SrPtCd (Pnma): theory against experiment

Volume: lab: 24.41 Å³/atom (298 K, diffraction) | calculated: GGA-PBE 24.89 Å³/atom; r²SCAN 24.27 Å³/atom; r²SCAN+rVV10 23.82 Å³/atom